Formula; Space group; Case; Method; Remark; Result; lab value
SrAu2Ga2; P4/nmm; at 1 GPa; PBEsol; -; mean atomic volume 21 Å3/atom; -
hexagonal In₆IrTeSe; P6̄2c, hexagonal; -; r²SCAN; -; formation enthalpy -0.2 eV per atom; -
hexagonal niobium monosulfide (NbS); P6̄m2, hexagonal; uniaxial strain ε = +1.5% along [11̄00]; SCAN+rVV10; -; "density of electronic states g(E) within roughly 0.2 eV on either side of the Fermi level 0.594 states/eV per atom; Fermi velocity averaged over the Fermi surface 5.891 10⁵ m/s; strain energy per atom 2.511 meV/atom; stress along the uniaxial loading direction (positive for tension) 3.600 GPa"; -
tetragonal La₂CoNiCu₂Si₄; P4mm, tetragonal; +3% (110) biaxial strain, out-of-plane dimension fixed; r²SCAN; -; "nearest-neighbor distance averaged over all atoms 2.567 Å; shortest Cu–neighbor distance in the first coordination shell 2.495 Å; longest Cu–neighbour distance in the first coordination sphere 2.529 Å"; -
rhombohedral Ta₈NiC₄S₈; R3̄m, rhombohedral; (0001)-plane biaxial strain: +1%; r²SCAN; -; "density of electronic states g(E) within roughly 0.4 eV on either side of the Fermi level 0.250 states/eV per atom; spin polarisation near the Fermi level -14.13 %; largest local spin magnetic moment μ_spin 1.194 Bohr magnetons"; -
tetragonal Sr₄MgZn₃; I4/mmm, tetragonal; -; PET-OMAD-S (machine-learned potential); -; "v_t (polycrystal) 2.146 km s⁻¹; Debye characteristic temperature from elastic data 228.6 K"; -
Sb2Sc2Se3Te3; R3m; -1.5% biaxial strain in the (0001) plane, other dimensions held; rev-vdW-DF2; -; "strain energy per atom 4.520 meV/atom; mean in-plane stress (negative in compression) -1.700 GPa"; -
tetragonal Pt₅NiAg₄; P4/mmm, tetragonal; fixed Pt₅NiZn₄ cell; PBEsol+DMFT; -; "largest persistent d-electron local moment in the paramagnet 0.389 Bohr magnetons; largest equal-time local magnetic moment of any d shell 1.061 Bohr magnetons; QP mass enhancement 1.248"; -
tetragonal HfZr₄Zn; P4/mmm, tetragonal; (100)-plane biaxial strain: -1.5%; r²SCAN; -; "cell parameter along the c axis 12.32 Å; theoretical density 7.911 g/cm3; nearest-neighbor distance averaged over all atoms 3.021 Å; shortest Zn–neighbor distance in the first coordination shell 2.890 Å; longest Zn–neighbour distance in the first coordination sphere 3.270 Å; strain component in the direction normal to (100) 1.525 %"; -
orthorhombic C₄H₆O₂; Fdd2, orthorhombic; external pressure of 2 GPa; MACE-MPA-0+D3(BJ) (machine-learned potential); doubtful: it relaxed to a cell whose proportions differ from the given one's by over 8%; mean atomic volume 9 Å3/atom; -
dhcp aluminum; P6₃/mmc, hexagonal; (0001)-plane biaxial strain: +0.75%; r²SCAN; -; mean atomic volume 16 Å3/atom; unstrained Al (Fm-3m): volume 16.60 Å³/atom (diffraction)
orthorhombic carbon diselenide (CSe₂); Pnma, orthorhombic; -; PET-OMat-S+D3(BJ) (machine-learned potential); -; lowest zone-center optical phonon frequency (negative if imaginary) 14.72 cm-1; -
monoclinic Hf₂TaW₆; C2/m, monoclinic; -; HSE06; -; formation enthalpy 0.1 eV per atom; -
tetragonal Cr₂Au₃Cu; P4/mmm, tetragonal; -; PBEsol; not the ground state; net spin moment 1.2 μB per atom; -
monoclinic Sc₃RuCoAl₃Ga; Pm, monoclinic; Pm ordered phase, 33% dissimilar pairs; PET-OMat-S (machine-learned potential); -; mean atomic volume 17 Å3/atom; -
orthorhombic LaY₄; Cmmm, orthorhombic; -; PET-OMat-S (machine-learned potential); -; formation enthalpy 0.0 eV per atom; -